Computed values

GGA-PBEsol predicts that Cd$_{3}$SeTe$_{2}$(010) surface (Imm2, #44) (13.8 Å film) has a valence band maximum below the vacuum level of 5.36 eV. HSEsol predicts that a (110)-oriented film of ordered Sc$_{0.5}$In$_{0.5}$N (about 9 Å thick ({100} on the underlying cubic axes), with Y for the outermost Sc) has a valence band maximum below the vacuum level of 3.74 eV. r2SCAN+rVV10 gives a neutral Se-on-S antisite (site 1 of 5) in Cd7S5Se2 (R3m) (42-atom cell) a calculated largest energy gap near the Fermi level of 0.965 eV and a calculated energy gap between occupied and unoccupied states of 0.965 eV. In experiments on LaCrGe3 (P63/mmc), the ordered moment is 1.22 μB (hexagonal BaNiO3-type, for Cr, neutron diffraction). LDA gives LaCrGe3 (P63/mmc) an electronic density of states near the Fermi level (within about 0.4 eV) of 0.473 states/eV per atom, a spin polarization ratio near the Fermi energy of -3.45 % and a largest on-site spin moment of 1.202 μ_B. PBE0 gives P replacing O (site 4 of 8) in ordered Hf$_{0.25}$Zr$_{0.25}$Ti$_{0.5}$O$_{2}$ (Pmm2, #25) (1 in 16) a calculated largest energy gap near the Fermi level of 2.700 eV, a calculated energy gap between occupied and unoccupied states of 2.700 eV, a total spin magnetic moment of the cell of 1 μ_B and a largest on-site spin moment of 0.469 μ_B. Measurements on bulk PbS0.5Se0.5 (alloy, Fm-3m) find a band gap of 0.33 eV (300 K). HSE predicts that ordered PbS$_{0.5}$Se$_{0.5}$(11$\bar{2}$0) surface (P3m1, #156) (6.3 Å film) has a calculated minimum vertical band gap of 1.029 eV. Experimentally, Zr2Ni (I4/mcm) has a volume of 18.32 Å³/atom (diffraction). GGA-PBEsol predicts that intermetallic Zr$_{2}$Ni (I4/mcm, #140) has a V/N of 17.7 Å^3/atom. LDA predicts that lithium indium silver oxide (LiInAg$_{6}$O$_{4}$) (R$\bar{3}$m, #166) (remark: doubtful: it includes the strain energy of another functional's geometry) has an excess enthalpy over a mechanical mixture of R$\bar{3}$m LiAg$_{3}$O$_{2}$ and R$\bar{3}$m InAg$_{3}$O$_{2}$ of 35.73 meV atom⁻¹. GGA-PBEsol predicts that P at a substitutional site in a sheet of C (1 in 32) has an a of 2.474 Å, a separation of the outermost nuclei along the surface normal of 1.258 Å, an average bond length at the dopant site (3 nearest neighbors) of 1.754 Å and a relative change in area per atom of 1.067 %. r²SCAN predicts that AgCrP$_{2}$Se$_{6}$ (C2, #5) has a magnetic moment per atom of 0.30 μ_B/atom. AM05 gives FeNi2 (I4/mmm) an electronic density of states near the Fermi level (within about 0.2 eV) of 0.876 states/eV per atom, an average band velocity magnitude at E$_{F}$ of 3.468 10⁵ m/s, a spin polarization ratio near the Fermi energy of -58.92 % and a largest on-site spin moment of 2.576 μ_B. HSE06@PBE predicts that alpha-quartz BeF$_{2}$(0001) surface (5.2 Å film) has a calculated minimum vertical band gap of 9.581 eV. GGA-PBEsol predicts that the (11$\bar{2}$0) face of magnesium zinc oxide (Mg$_{2}$ZnO$_{3}$) (P$\bar{3}$m1, #164) (6.0 Å film) has a surface energy γ of 1.98 J m-2. PBE+D3(BJ) predicts that Sb replacing Mo in ordered W$_{0.5}$Mo$_{0.5}$S$_{2}$ (P$\bar{6}$m2, #187) (under +2% of biaxial strain in the (0001) plane, 1 in 4) has a substitution energy of 5.18 eV. In experiments on Mg0.25Zn0.75O (alloy, wurtzite, P63mc), the band gap is 3.8 eV (film, 300 K, optical absorption). GGA-PBEsol predicts that a neutral O vacancy defect (site 1 of 4) in ordered Mg$_{0.25}$Zn$_{0.75}$O (Pm, #6) (32-atom cell) has a calculated largest energy gap near the Fermi level of 2.045 eV and a calculated energy gap between occupied and unoccupied states of 2.045 eV. GGA-PBEsol predicts that ordered In$_{0.4}$Al$_{0.2}$Ga$_{0.4}$As (P1, #1) has an average nearest-neighbor distance around Al (CN = 4) of 2.464 Å. Experimentally, CdSnAs2 (I-42d) has a band gap of 0.26 eV. HSE06+D3(BJ) predicts that chalcopyrite CdSnAs2 (I-42d) has a calculated minimum vertical band gap of 0.235 eV. PET-OMat-S (machine-learned potential) predicts that SnPbSi$_{4}$C$_{3}$Ge$_{3}$ (Cm, #8) has a VRH shear modulus G of 33.64 GPa, a Young's modulus E in the Hill approximation of 89.43 GPa, a maximum phonon frequency at Γ (simulation cell) of 712.8 cm⁻¹, a VRH Poisson's ratio of 0.329, a polycrystalline P-wave velocity of 4.952 km s⁻¹ and a polycrystalline shear wave velocity of 2.498 km s⁻¹. PET-OMAD-S (machine-learned potential) predicts that platinum palladium telluride (PtPdTe$_{4}$) (P2$_{1}$/c, #14) has a VRH shear modulus G of 19.95 GPa, a Young's modulus E in the Hill approximation of 55.68 GPa, a VRH Poisson's ratio of 0.396, a polycrystalline P-wave velocity of 3.503 km s⁻¹, a polycrystalline shear wave velocity of 1.455 km s⁻¹ and a Debye characteristic temperature from elastic data of 170.2 K. GGA-PBEsol predicts that ordered In$_{0.75}$Ga$_{0.25}$Sb (P$\bar{4}$3m, #215) (remark: doubtful: the k-mesh, or the interpolation on it, may be too coarse) has a VRH shear modulus G of 14.69 GPa, a Young's modulus E in the Hill approximation of 39.72 GPa, a VRH Poisson's ratio of 0.352, a Vickers hardness (empirical model) of 2.218 GPa, a polycrystalline P-wave velocity of 3.376 km s⁻¹ and a polycrystalline shear wave velocity of 1.612 km s⁻¹. PBE+D3(BJ) predicts that a neutral Se vacancy (site 4 of 6) in WMo3S2Se6 (P3m1) (36-atom cell) has a mean outward displacement of first-shell atoms from the defect site of -0.028 Å and a maximum displacement of a host atom from its unrelaxed position of 0.038 Å. GGA-PBE predicts that the (110) face of titanium tantalum silicide (TiTaSi$_{4}$) (F222, #22) (6.3 Å film) has a surface energy γ of 2.42 J m-2. SevenNet-0 (machine-learned potential) predicts that lanthanum scandium yttrium oxide (LaScY$_{2}$O$_{6}$) (R3, #146) has a V/N of 14.9 Å^3/atom. SevenNet-l3i5+D3(BJ) (machine-learned potential) predicts that Bi substituting for Se in Te5Se (C2) (1 in 6) has a substitution energy of -0.29 eV.